DFT results

monoclinic Li2ZnSi2O6 (P2) was studied in RPBE (remark: doubtful), where its atomic volume equals 13.2 Å³ per atom. cristobalite silica (P41212) was studied in SevenNet-l3i5 (machine-learned potential), where its atomic volume equals 15.4 Å³ per atom. In the lab, SiO2 (P41212) shows a volume of 14.35 Å³/atom (diffraction). orthorhombic zirconium carbide (Immm) was studied in PBEsol, where its atomic volume equals 12.7 Å³ per atom. Experiment gives ZrC (Fm-3m) a volume of 12.98 Å³/atom (298 K, diffraction). Within PBEsol, CdHgTe2 (Cm) is found to have an atomic volume of 34.3 Å³ per atom.